{"compound": "LuSc₂S₃", "space_group": "P3̄m1", "method": "MS1", "energy of formation [eV per atom]": -1.90}
{"compound": "CsLuRuH₆", "space_group": "F4̄3m", "method": "HSE06 hybrid DFT", "computed smallest direct gap [eV]": 3.183}
{"compound": "Mg₄TeS₂Se", "space_group": "Pmm2", "method": "optB88-vdW", "remark": "doubtful", "hole mass (harmonic mean over directions) [m_e]": 0.675}
{"compound": "MgCdZnSe₂S", "space_group": "C2", "method": "r2SCAN-L", "mean electron mass [electron masses]": 0.17}
{"compound": "tetragonal SrC₂", "space_group": "I4/mmm", "system": "-2.4% isotropic strain within the (110) plane", "method": "HSE06 hybrid DFT", "computed band gap [eV]": 2.87}
{"compound": "SnGeSi₈C₂", "space_group": "Cm", "method": "GGA-PBEsol", "energy of formation [eV per atom]": 0.38}
{"compound": "NbGa", "space_group": "Cmcm", "system": "-1.5% biaxial strain in the (010) plane", "method": "HSE06 hybrid DFT", "lowest optical phonon at the zone centre (negative if imaginary) [cm⁻¹]": 85.43}
{"compound": "TiNi", "space_group": "P4/nmm", "method": "GGA-PBEsol", "density of states within about 0.2 eV of the Fermi level [states/eV per atom]": 1.234, "mean Fermi velocity [10⁵ m/s]": 1.973}
{"compound": "Cd5SSe4", "space_group": "I-4m2", "method": "DFT-LDA", "mean electron mass [electron masses]": 0.05}
{"compound": "MoN", "space_group": "P63/mmc", "system": "at 1.5 GPa", "experimental value": "MoN (P63mc) at ambient pressure: volume = 10.01 Å³/atom (diffraction)", "method": "r2SCAN meta-GGA", "volume [Å³ per atom]": 9.9}
{"compound": "AlGaS₅", "space_group": "I4̄", "method": "TM", "volume [Å³ per atom]": 19.8}
{"compound": "RbCa₂Cl₅", "space_group": "Immm", "method": "GGA-PBEsol", "lowest optical phonon at the zone centre (negative if imaginary) [cm⁻¹]": 40.52}
{"compound": "CoAl₂", "space_group": "P6̄2m", "method": "r2SCAN+rVV10", "energy of formation [eV per atom]": -0.34}
{"compound": "MgGeN₂", "space_group": "R3̄m", "experimental value": "MgGeN2 (Pna21): density = 4.41 g/cm³ (X-ray density, X-ray powder diffraction)", "method": "r2SCAN meta-GGA", "lattice constant a [Å]": 2.960, "lattice constant c [Å]": 14.86, "density [g/cm³]": 5.518, "mean distance to the nearest neighbour [Å]": 2.075, "shortest distance from Ge to its first shell of neighbours [Å]": 2.037, "longest distance from Ge to its first shell of neighbours [Å]": 2.037}
{"compound": "In₃Al₂N₄As", "space_group": "R3m", "system": "-3% biaxial (101̄0) strain at constant perpendicular cell length", "method": "GGA-PBEsol", "remark": "without LO-TO splitting", "top optical phonon [cm⁻¹]": 767}
{"compound": "EuY₂O₄I", "space_group": "P4/mmm", "method": "GGA-PBEsol", "density [g/cm³]": 6.066, "mean distance to the nearest neighbour [Å]": 2.371, "lattice constant a [Å]": 3.938, "lattice constant c [Å]": 9.193, "mean distance from the Y site to its 4 nearest neighbours [Å]": 2.155}
{"compound": "InGaSTe₂", "space_group": "Cc", "system": "-1% isotropic strain within the (001) plane", "method": "r2SCAN meta-GGA", "computed band gap [eV]": 1.73}
{"compound": "SrMgCu₂", "space_group": "R3̄m", "method": "GGA-PBEsol", "elastic Debye temperature [K]": 243.7}
{"compound": "LiYAuTl", "space_group": "F-43m", "method": "HSE06 hybrid DFT", "computed smallest direct gap [eV]": 1.255}
{"compound": "Pb₃Bi₂S₆", "space_group": "R3̄m", "system": "in the unit cell of Pb₃Bi₂Se₆", "method": "DD-r2SCANH+SOC", "computed smallest direct gap [eV]": 0.825}
{"compound": "HfZrSnS₆", "space_group": "R3", "system": "under 2 GPa pressure", "method": "PET-OMAD-S+D3(BJ) (machine-learned potential)", "remark": "without LO-TO splitting", "top optical phonon [cm⁻¹]": 342}
{"compound": "Ir2SnPb3", "space_group": "Pn-3m", "method": "PET-MAD-S 1.6 (machine-learned potential)", "volume [Å³ per atom]": 23.8}
{"compound": "SrAg2Cu", "space_group": "R3m", "method": "HSE06 hybrid DFT", "computed band gap [eV]": 0.00}
{"compound": "VIrRh", "space_group": "P6₃/mmc", "method": "SevenNet-0 (machine-learned potential)", "volume [Å³ per atom]": 14.0}
{"compound": "4H hexagonal Ag", "system": "uniaxial [112̄0] strain of -1.2%", "method": "TM", "remark": "doubtful", "energy relative to the unstrained cell [meV/atom]": 0.961}
{"compound": "Ga₂AlPSb₂", "space_group": "P3m1", "system": "uniaxial [11̄00] strain of -0.75%", "method": "PET-OMat-S (machine-learned potential)", "energy relative to the unstrained cell [meV/atom]": 0.353, "uniaxial stress, positive in tension [GPa]": -0.576}
{"compound": "SnPt2S2TeSe3", "space_group": "Cm", "method": "rMS-RPBEl", "computed band gap [eV]": 0.40}
{"compound": "In₂Ga₃P₃O₃", "space_group": "Pmm2", "method": "GGA-PBEsol", "remark": "without LO-TO splitting", "top optical phonon [cm⁻¹]": 768}
{"compound": "LaNiZnGe₂", "space_group": "I4̄m2", "system": "in the unit cell of LaPdZnGe₂", "method": "HISS+SOC", "density of states within about 0.2 eV of the Fermi level [states/eV per atom]": 0.210}
{"compound": "β-Ga₂O₃", "space_group": "C2/m", "experimental value": "electronic permittivity = 3.57 (β), refractive index = 1.88 (single crystal, at 980 nm, higher of two values)", "method": "r2SCAN meta-GGA", "lowest optical phonon at the zone centre (negative if imaginary) [cm⁻¹]": 111.3, "mean electronic relative permittivity": 3.773, "long-wavelength refractive index (mean over directions)": 1.942}
{"compound": "Sc₂HfCu", "space_group": "P4/mmm", "system": "uniaxial [001] strain of -0.5%", "method": "LAK", "density of states within about 0.2 eV of the Fermi level [states/eV per atom]": 0.999, "mean Fermi velocity [10⁵ m/s]": 2.792}
{"compound": "B-Ta₂O₅", "system": "-1.5% isotropic strain within the (001) plane", "experimental value": "unstrained Ta2O5 (phase not stated): static permittivity = 25 (bulk material)", "method": "GGA-PBEsol", "static permittivity": 30.1}